First-principles data

GaZrP2F [Amm2] by GGA-PBEsol -> cell volume per atom 18.9 A^3/atom
beta-HfNI, nanosheet, layer count 2 by GGA-PBE -> CBM depth below vacuum 3.89 eV
ZrSiO4 [Pmc21] by GGA-PBE -> volumetric mass density 2.884 g/cm3, average nearest-neighbor distance ⟨d_NN⟩ 1.759 Å, lattice parameter a 5.990 Å, cell parameter along the b axis 8.289 Å, unit cell dimension c 4.251 Å, average bond length from Zr to its 4 closest atoms 2.037 Å [measured: ZrSiO4 (zircon, I41/amd): density = 4.68 g/cm³ (theoretical density)]
ScAlO3 [R32], Mg incorporated on the Al sublattice, 25% Mg substitution by GGA-PBEsol -> lattice parameter a 5.114 Å, unit cell dimension c 13.68 Å, average nearest-neighbor distance at the 6-coordinate dopant site 2.105 Å, change in cell volume per atom 2.682 %
NiMoP2 [P63/mmc] by GGA-PBEsol -> cell volume per atom 13.1 A^3/atom
BeF2 [P6222] by r²SCAN -> lattice parameter a 4.864 Å [measured: a = 4.9, c = 5.38 Å (diffraction)]
cubic BAs [F-43m], (110) surface, 15.3 Å film by PBE+D3(BJ) -> calculated VBM–CBM gap 0.39 eV [measured: BAs (cubic, F-43m): band gap = 2.1 eV (single crystal, (110) face, approximate, interior of cleaved surface, p-type, possible tip-induced band bending, scanning tunnelling spectroscopy)]
CdO, (110)-oriented slab, thickness ~9 Å, Mg replacing the outermost Cd atoms by GGA-PBEsol -> CBM depth below vacuum 4.45 eV
MgZn3S2Se2 [P3m1], neutral Se vacancy defect (next to 3 Mg and 1 Zn), 32-atom supercell, referenced to the pure elements by PET-OMat-S (machine-learned potential) -> formation energy 3.45 eV
NiFe(100) surface [C2/m], 12.2 Å slab by MEAM (force field) -> surface energy γ 1.94 J m⁻²
In2Ga2SSe3 [P3m1], Zn substituting for Ga (site 2 of 2), 1 in 8 by PBE+D3(BJ) -> lattice parameter a 3.875 Å, unit cell dimension c 16.05 Å, average nearest-neighbor distance at the 4-coordinate dopant site 2.505 Å, change in cell volume per atom -0.993 %
D022 TiAl3, Ge incorporated on the Al sublattice (site 2 of 2), 1/27 substitution by GGA-PBEsol -> substitution energy E_sub -0.17 eV